First-principles data

At the DFT (PBEsol) level, Al2GaP2As(010) surface (Imm2, #44) (9.8 Å slab) shows a calculated direct band gap of 1.127 eV.

According to PBE+D3(BJ), alpha-gallium oxide (R-3c, #167) has a calculated direct band gap of 2.586 eV. Measurements on Ga2O3 (R-3c) find a smallest direct gap of 5.3 eV (α (corundum)).

According to HSE06@PBE, SnSO4 (Pnma) has a calculated direct band gap of 5.307 eV.

At the PBE0@PBE level, TlAgSe(010) surface (Pnma, #62) (4.6 Å slab) shows a calculated direct band gap of 2.371 eV.

According to HSE06@PBE, a two-dimensional structure of In2SeS (P3m1, #156) (layer count 1) has a calculated direct band gap of 2.592 eV.

At the PBE0@PBE level, SnGeO4(100) surface (P-421m, #113) (9.2 Å slab) shows a calculated direct band gap of 4.048 eV.

According to LDA (VWN), CdCl2 (R-3m) has a calculated direct band gap of 3.295 eV. In experiments on it, the band gap is 6.4 eV (single crystal, near-normal-incidence reflectance).

At the HSE06@PBE level, monoclinic silver carbonate(001) surface (4.9 Å slab) shows a calculated direct band gap of 3.303 eV.

According to r²SCAN+D3(BJ), a (10-10)-oriented surface of AlN (aluminum nitride) (5.4 Å slab) has a calculated direct band gap of 3.135 eV. In the lab, bulk AlN (P63mc) shows a band gap of 6.02 eV (298 K, direct).

At the PBE0@PBE level, Zn2SSe (Pmc21) shows a calculated direct band gap of 3.591 eV.

According to PBE0@PBE, ZnCd2SeTe2(010) surface (Imm2, #44) (8.8 Å slab) has a calculated direct band gap of 2.577 eV.

At the PBE+D3(BJ) level, GaAlAs2(010) surface (Cm, #8) (4.0 Å slab) shows a calculated direct band gap of 1.954 eV.

At the HSE06@PBE level, the (100) surface of rutile MgF2 (P42/mnm) (4.6 Å film) shows a calculated direct band gap of 8.763 eV. Experimentally, bulk MgF2 (P42/mnm) has a band gap of 12.4 eV (reflectance).

According to PBE+D3(BJ), a two-dimensional structure of Bi4S3Se3 (C2/m, #12) (layer count 1) has a calculated direct band gap of 1.352 eV.

According to rev-vdW-DF2, a two-dimensional structure of epsilon-molybdenum trioxide (3L) has a calculated direct band gap of 2.579 eV. As measured, MoO3 (orthorhombic alpha-MoO3, Pnma) has a smallest direct gap of 3.2 eV (nanostructure, diffuse reflectance spectroscopy).

According to HSEsol, a two-dimensional structure of TiHf2S3Se3 (Cm, #8) (layer count 1) has a calculated direct band gap of 1.011 eV.